Relaxed structures from a DFT study of interstitial Ti in AlP (F-43m)

They can include metastable forms and reference structures, such as a clean host or a free molecule. Learned potentials proposed many of the starting structures, and made any amorphous part.

A periodic cell (Al27P27Ti, charge +2, net moment 2 μB), relaxed in r2SCAN:
55
Lattice="-8.2175 0 8.2175 0 8.2175 8.2175 -8.2175 8.2175 0" pbc="T T T"
Al -0.051 0.074 0.048
Al -2.702 2.715 0.046
Al -5.524 5.505 0.146
Al -2.682 0.073 2.687
Al -0.039 2.716 2.692
Al -8.21 5.484 2.747
Al -5.475 2.735 2.76
Al -2.756 5.465 2.758
Al -5.488 8.2 2.751
P -4.115 4.103 4.117
P -6.843 6.84 4.114
P -9.57 9.604 4.125
Al -10.814 5.509 5.44
Al -5.471 0.076 5.472
Al -8.205 2.74 5.487
Al -2.754 2.735 5.477
Al -5.479 5.47 5.483
Al -0.151 5.498 5.518
Al -8.208 8.201 5.469
Al -2.752 8.199 5.494
Al -5.487 10.794 5.48
P -6.843 4.104 6.847
P -4.115 6.839 6.851
P -9.571 6.865 6.867
P -12.317 9.583 6.859
P -6.868 9.556 6.872
P -9.616 12.299 6.874
Al -5.481 2.737 8.205
Al -8.204 5.466 8.205
Al -2.749 5.481 8.218
Al -10.955 8.217 8.226
Al -5.471 8.198 8.215
Al -8.225 10.943 8.227
P -9.59 4.137 9.588
P -12.313 6.859 9.606
P -6.867 6.859 9.576
P -15.048 9.598 9.6
P -9.591 9.585 9.592
P -4.127 9.599 9.578
P -12.312 12.302 9.572
P -6.868 12.298 9.614
P -9.584 15.059 9.585
Al -5.434 5.512 10.827
Al -8.223 8.218 10.957
Al -10.955 10.945 10.958
P -9.608 6.862 12.313
P -12.312 9.559 12.314
P -6.861 9.586 12.322
P -15.075 12.306 12.34
P -9.564 12.303 12.308
P -12.265 15.096 12.269
Ti -13.698 13.706 13.697
P -9.606 9.603 15.051
P -12.328 12.314 15.06
P -15.12 15.085 15.123

A periodic cell (Al27P27Ti, net moment 2 μB), relaxed in r2SCAN with forces of up to 0.12 eV/Å left:
55
Lattice="-8.2175 0 8.2175 0 8.2175 8.2175 -8.2175 8.2175 0" pbc="T T T"
Al -0.014 0.024 0.018
Al -2.714 2.725 0.011
Al -5.506 5.497 0.073
Al -2.685 0.038 2.682
Al -2.732 5.46 2.732
Al -5.479 8.194 2.728
P -4.093 4.089 4.096
P -6.834 6.822 4.099
P -9.56 9.589 4.1
Al -5.453 0.043 5.46
Al -5.462 5.452 5.468
Al -0.076 5.487 5.503
Al -8.211 8.186 5.457
Al -2.726 8.193 5.484
Al -5.462 10.824 5.451
Al -10.946 10.934 5.468
P -6.834 4.095 6.845
P -9.582 6.825 6.829
P -4.094 6.821 6.843
P -6.847 9.541 6.847
P -12.308 9.574 6.85
P -9.581 12.296 6.85
Al -8.197 5.469 8.206
Al -10.943 8.193 8.205
Al -5.458 8.183 8.213
Al -13.676 10.945 8.212
Al -8.208 10.925 8.212
Al -10.936 13.676 8.213
P -9.576 4.113 9.57
P -12.309 6.846 9.589
P -6.819 6.819 9.593
P -15.048 9.592 9.587
P -9.568 9.557 9.583
P -4.103 9.59 9.556
P -12.296 12.305 9.579
P -6.85 12.3 9.586
P -9.568 15.05 9.57
Al -8.23 2.723 10.924
Al -5.465 10.937 10.948
Al -13.612 13.689 10.927
Al -8.208 13.681 10.943
Al -8.194 8.187 10.956
Al -10.943 10.934 10.952
P -9.592 6.844 12.312
P -12.298 9.541 12.303
P -6.846 9.581 12.314
P -15.105 12.265 12.325
P -9.566 12.303 12.305
P -12.244 15.172 12.257
Al -10.908 13.695 13.624
Al -8.203 10.945 13.69
Ti -13.687 13.705 13.668
P -9.587 9.593 15.054
P -12.331 12.283 15.087
P -15.122 15.117 15.114
